Computed values

1. TiSSe (P3m1), on the lattice of HfSSe: PBE+D3(BJ) elastic constant C33 11.95 GPa, elastic constant C44 8.85 GPa
2. Ti2CN (R-3m, no. 166), +1% biaxial strain in the (0001) plane: r2SCAN average DOS within approximately ±0.2 eV of the Fermi level 0.320 states/eV per atom, mean Fermi speed 6.118 10⁵ m/s, energy relative to the unstrained structure 3.599 meV per atom, mean in-plane normal stress in the tension-positive convention 5.986 GPa
3. ZrWMo2N4 (P-3m1), -1% biaxial strain in the (11-20) plane: SevenNet-l3i5 (machine-learned potential) energy relative to the unstrained structure 3.111 meV per atom, mean in-plane normal stress in the tension-positive convention -4.537 GPa
4. Cr3Mn3Zn2C2 (P-4m2): r2SCAN+rVV10 (remark: doubtful) formation energy from the elements -0.02 eV per atom
5. Sn2CaBaO6 (P4mm, no. 99): MACE-MPA-0 (machine-learned potential) formation energy from the elements -2.29 eV per atom
6. SnOS (P2_13, no. 198): PBEsol computed smallest valence-to-conduction band gap at the same k-point 0.355 eV
7. aurous iodide (AuI), isolated sheet: PW91 ionization potential (IP) 5.07 eV
8. Hf3V2CN4 (R-3m): PBE (remark: doubtful: it includes the strain energy of another functional's geometry) formation energy from the elements -1.35 eV per atom
9. Ni2AuFe (R-3m, no. 166): EAM (force field) atomic volume 12.9 Å³/atom
10. Sn2Ni2TiHf (Pmn2_1, no. 31), +4.5% biaxial strain in the (100) plane, other dimensions held: PET-MAD-S 1.6 (machine-learned potential) lowest q = 0 optical phonon frequency ν_opt (minus sign if imaginary) 71.01 cm⁻¹
11. WTaS4, isolated sheet, +1.5% biaxial strain in its plane: PBEsol workfunction 5.93 eV
12. ordered In0.5Ga0.5N (P-4m2, no. 115): PBE+D3 atomic volume 13.7 Å³/atom
13. InCu4 (P-6m2, no. 187): PBEsol cell length a 2.783 Å, c 20.48 Å, density ρ 8.919 g cm⁻³, mean NN distance 2.576 Å
14. Zn2Hg2S3Se (P3m1, no. 156), +1.2% biaxial strain in the (11-20) plane: LDA computed band gap Eg 0.00 eV
15. ordered GaP0.75As0.25 (Amm2, no. 38), at 6 GPa: GW (G0W0@PBEsol) computed band gap Eg 1.82 eV; vs lab value: GaP0.75As0.25 (alloy, F-43m): band gap = 2.12 eV (300 K, indirect, single-crystal epitaxial film, optical measurement)
16. Nb4C3N (Pm-3m): LDA atomic volume 10.8 Å³/atom
17. ordered Mg0.5Zn0.5O (P3m1, no. 156), -3.6% biaxial strain in the (0001) plane: PET-OMat-S (machine-learned potential) energy relative to the unstrained structure 25.39 meV per atom, mean in-plane normal stress in the tension-positive convention -9.399 GPa
18. MoTaS4, isolated sheet: PBEsol average DOS within approximately ±0.2 eV of the Fermi level 0.446 states/eV per atom
19. cubic calcium manganese oxide, at 5 GPa: PBE net spin moment 0.00 μB/atom
20. VHfO4 (P4/mmm, no. 123), at 6 GPa: PBE net spin moment 0.17 μB/atom
21. 3R-moly disulfide: MACE-MPA-0+D3(BJ) (machine-learned potential) (remark: without LO-TO splitting) highest optical phonon frequency at Γ 488 cm⁻¹; vs lab value: MoS2 (P63/mmc): highest zone-centre phonon = 470 cm⁻¹ (300 K, infrared reflectivity)
22. Nb2W3C2N3 (Pm), +2% biaxial strain in the (010) plane: PBEsol average DOS within approximately ±0.2 eV of the Fermi level 0.167 states/eV per atom
23. CoTi (P4/nmm, no. 129): rSCAN average DOS within approximately ±0.2 eV of the Fermi level 1.107 states/eV per atom, mean Fermi speed 2.694 10⁵ m/s
24. Au2BiAlO4 (P-3m1): MACE-MPA-0 (machine-learned potential) elastic constant C44 22.61 GPa, VRH Poisson's ratio 0.396, polycrystalline P-wave velocity 3.860 km/s, S-wave velocity of the polycrystalline material 1.605 km/s, Debye temperature from elastic constants 221.1 K
25. Fe6TeSe5 (R3, no. 146), at 2 GPa: PBE atomic volume 17.2 Å³/atom
26. Zn4S2SeTe (P3m1, no. 156), P3m1 order with 40% unlike pairs: PBEsol atomic volume 22.0 Å³/atom
27. ZrMoPt4Si6 (Pm): PET-OMat-S (machine-learned potential) formation energy from the elements -0.63 eV per atom
28. MoGeSi (I4mm, no. 107), +1.6% biaxial strain in the (001) plane: LDA (remark: doubtful: the average over energy may be far from the value at the Fermi level itself, and can even change the other way) average DOS within approximately ±0.2 eV of the Fermi level 0.110 states/eV per atom
29. Mo2AgLaO6 (P4/mmm, no. 123), at 8 GPa: PBE atomic volume 12.1 Å³/atom
30. TiZrSr2O6 (P4/mmm, no. 123), at 1.5 GPa: PBE electron effective mass 0.62 m₀
31. InScSi2O7 (C2, no. 5): PBEsol mh* (harmonic average over directions) 2.232 m₀
32. zinc-blende aluminium arsenide (F-43m, no. 216), +4.5% uniaxial strain along [001]: PBE+D3(BJ) lowest q = 0 optical phonon frequency ν_opt (minus sign if imaginary) 349.3 cm⁻¹, average high-frequency dielectric constant 9.515; vs lab value: unstrained AlAs (F-43m): electronic permittivity = 8.16